DFT results

At the HSE06 level, PdSnTeSe3 (P21) shows a calculated smallest direct gap of 0.845 eV.
According to HSE06, ZnCdSSe (P63mc) (+2% biaxial strain in the (10-10) plane, other dimensions held) has a calculated smallest direct gap of 2.037 eV, an energy relative to the unstrained cell of 7.048 meV/atom and a mean in-plane stress, positive in tension of 2.505 GPa. In experiments on Cd0.5Zn0.5S0.5Se0.5 (wurtzite, P63mc), the band gap is 2.43 eV (film, 300 K, optical transmission).
According to HSE06, CrAgNaO4 (I-4) has a calculated smallest direct gap of 3.240 eV.
According to HISS, C2N2Te4 (P21/c) has a calculated smallest direct gap of 2.102 eV.
At the HSE06 level, ZnLi2GeSe4 (Pmn21) shows a calculated smallest direct gap of 2.419 eV. As measured, ZnLi2GeSe4 (Pc) has a band gap of 2.5 eV (powder, diffuse reflectance).
At the r2SCAN0 level, α-carbon tetrafluoride (C2/c) (at 2 GPa) shows a calculated smallest direct gap of 13.72 eV.
According to GW (G0W0@PBE), rock-salt potassium hydride has a calculated smallest direct gap of 5.950 eV.
According to HISS, C6H6N4O2 (P-1) (-2% biaxial strain in the (100) plane) has a calculated smallest direct gap of 4.685 eV.